hafnium tantalum tungsten carbide (HfTaWC) (P-6m2)
functional: r²SCAN
ρ_calc: 15.12 g/cc
⟨d_NN⟩: 2.379 Å
unit cell dimension a: 3.062 Å
lattice constant c: 15.01 Å
⟨d_NN⟩ (Ta site, 12-fold coordination): 3.052 Å

ordered Ge0.125Si0.875 (Cm), +1.2% isotropic strain within the (001) plane
functional: GGA-PBEsol
unit cell dimension a: 12.98 Å
lattice parameter b: 3.916 Å
lattice constant c: 6.653 Å
ρ_calc: 2.690 g/cc
⟨d_NN⟩: 2.369 Å
minimum distance from Ge to its nearest neighbors: 2.404 Å

ordered In0.25Ga0.75N (Amm2), -1% isotropic strain within the (010) plane
functional: HSE06@PBE
calculated E_g (direct): 1.778 eV
measured: In0.25Ga0.75N (alloy, wurtzite, P63mc): band gap 2.71 eV (film, spectroscopic ellipsometry)

cesium sodium nickel oxide (CsNaNiO2) (C2/m)
functional: r²SCAN
calculated band gap on the k-point mesh, which may exceed the true gap (0 if below 0.1 eV): 0.78 eV

VS2, sheet
functional: GGA-PBEsol
unit cell dimension a: 3.126 Å
⟨d_NN⟩: 2.331 Å
thickness t measured between outermost atomic centres: 2.951 Å
minimum distance from V to its nearest neighbors: 2.331 Å
largest V–ligand distance in the first coordination shell: 2.331 Å

La2FeAlO6 (R-3)
functional: HSE
largest local magnetic moment (spin contribution): 2.787 μB

half-Heusler TiPtSn (F-43m), +3% isotropic strain within the (001) plane
functional: GGA-PBEsol
V/N: 20 Å3/atom
measured: unstrained TiPtSn (F-43m): volume 19.48 Å³/atom (diffraction)

WHfCAl (R3m)
functional: r²SCAN
average DOS within approximately ±0.2 eV of the Fermi level: 0.447 states/eV per atom
mean Fermi speed: 4.078 10⁵ m/s